First-principles data

crystal	space group	system	functional	remark	highest zone-center phonon [cm-1]	measured
orthorhombic Pb₂HfTiO₆	Pmm2, orthorhombic	-	MACE-MPA-0+D3(BJ) (machine-learned potential)	without LO-TO splitting	703	-
pyrochlore Hg₂Nb₂O₇	-	biaxially strained by +0.5% in the (001) plane	PBEsol	without LO-TO splitting	861	-
Cs4ZnCl6	Im-3m	at 3 GPa	PBEsol	without LO-TO splitting	203	-
CsCl-type RuSi	Pm3̄m, cubic	external pressure of 6 GPa	PET-MAD-S 1.6 (machine-learned potential)	without LO-TO splitting	268	-
orthorhombic SnGeS₂	Pmn2₁, orthorhombic	-	vdW-DF	without LO-TO splitting	294	-
orthorhombic LiAlPb₂O₆	Pmm2, orthorhombic	-	SevenNet-0 (machine-learned potential)	without LO-TO splitting	815	-
hexagonal BaAlGe	P6̄m2, hexagonal	-	PBE	without LO-TO splitting	328	-
Te-I	-	shear strain of +4.5% between the [11̄00] and [0001] directions	PBE+D3(BJ)	without LO-TO splitting	133	unstrained Te (P3221): highest zone-centre phonon 142 cm⁻¹ (Raman)
α-Zr	P63/mmc	+1% uniaxial strain along [0001]	PBE	without LO-TO splitting	143	-
HfZrSe₄	-	2D slab	optB88-vdW	without LO-TO splitting	245	-
InGaNAs	P3m1	-	PBE	without LO-TO splitting	468	-
monoclinic Ge₃Si₃N₈	C2, monoclinic	-	PET-OMat-S (machine-learned potential)	without LO-TO splitting	894	-
orthorhombic InAlAsP	Pmn2₁, orthorhombic	in the InGaAsP lattice	PET-OMat-S (machine-learned potential)	without LO-TO splitting	401	-
orthorhombic HgMgSeTe	Pmm2, orthorhombic	-	SevenNet-l3i5 (machine-learned potential)	without LO-TO splitting	246	-
tetragonal SnGeS₄	P4̄2₁m, tetragonal	-	PBEsol	without LO-TO splitting	370	-
tetragonal AgO₄I	I4̄2m, tetragonal	+1% equibiaxial strain in (001), other strain components zero	vdW-DF-C09	without LO-TO splitting	659	-
tetragonal NbAs	I4₁md, tetragonal	-	CHGNet 0.3.0 (machine-learned potential)	without LO-TO splitting	172	highest zone-centre phonon 275 cm⁻¹ (body-centred tetragonal, non-centrosymmetric (C4v), single crystal, 300 K, Raman spectroscopy)
6H-ZnS	P63mc	-	PBE	without LO-TO splitting	325	ZnS (F-43m): highest zone-centre phonon 277 cm⁻¹ (Raman scattering at room temperature)
Sc3TlN	Pm-3m	-	MACE-MPA-0 (machine-learned potential)	without LO-TO splitting	370	-
tetragonal InGaSeTe	P4mm, tetragonal	-	MACE-MPA-0 (machine-learned potential)	without LO-TO splitting	102	-
CdHfSi2O7	C2	-	SevenNet-0 (machine-learned potential)	without LO-TO splitting	1005	-
hexagonal W₆ZnSiS₆	P6̄, hexagonal	-	PET-OMAD-S (machine-learned potential)	without LO-TO splitting	377	-
rhombohedral YScO₃	R3̄c, rhombohedral	-	MACE-MPA-0 (machine-learned potential)	without LO-TO splitting	669	-
PbSi2N4	Imma	-	PBEsol	without LO-TO splitting	804	-